C15 ZrFe2 was studied in BLYP, where its electronic DOS in a window of about ±0.2 eV centered on the Fermi energy equals 0.734 states/eV per atom, its spin polarization ratio near the Fermi energy equals -10.96 % and its largest on-site spin moment equals 1.871 μB. As measured, it has an ordered moment of 2.11 μB (single crystal, for Fe, 4.2 K, polarized and unpolarized neutron diffraction).
Within PBEsol, Fe5Co4Pt [P4/mmm] (+1.2% uniaxial strain along [001]) is found to have an electronic DOS in a window of about ±0.2 eV centered on the Fermi energy of 0.774 states/eV per atom, a spin polarization ratio near the Fermi energy of -57.41 %, a largest on-site spin moment of 2.787 μB, a strain-induced change in total energy of 0.609 meV atom⁻¹ and a uniaxial stress (tension positive) of 1.417 GPa.
NbW7 [P4/mmm] (+1.2% uniaxial deformation along [110]) was studied in PBEsol, where its electronic DOS in a window of about ±0.2 eV centered on the Fermi energy equals 0.372 states/eV per atom, its strain-induced change in total energy equals 2.967 meV atom⁻¹ and its uniaxial stress (tension positive) equals 4.962 GPa.
Mg6MnAs2 [P-62m] (+1.5% uniaxial deformation along [0001]) was studied in PBEsol+SOC, where its electronic DOS in a window of about ±0.2 eV centered on the Fermi energy equals 0.617 states/eV per atom, its largest on-site spin moment equals 3.408 μB and its maximum absolute local orbital moment equals 0.031 μB.
Within PBEsol, Ba2PdHg3Ga4 [P-4m2] is found to have an electronic DOS in a window of about ±0.2 eV centered on the Fermi energy of 0.486 states/eV per atom.
Hf4WN4 [I4/m] was studied in LDA, where its electronic DOS in a window of about ±0.2 eV centered on the Fermi energy equals 0.188 states/eV per atom.
Ti2MnIr2PdAl2 [P-4m2] was studied in r2SCAN+rVV10, where its electronic DOS in a window of about ±0.2 eV centered on the Fermi energy equals 0.293 states/eV per atom.
Within r2SCAN, Co4AgRu5 [P4/mmm] (-1% uniaxial strain along [100]) is found to have an electronic DOS in a window of about ±0.2 eV centered on the Fermi energy of 1.157 states/eV per atom, a spin polarization ratio near the Fermi energy of -6.23 % and a largest on-site spin moment of 1.425 μB.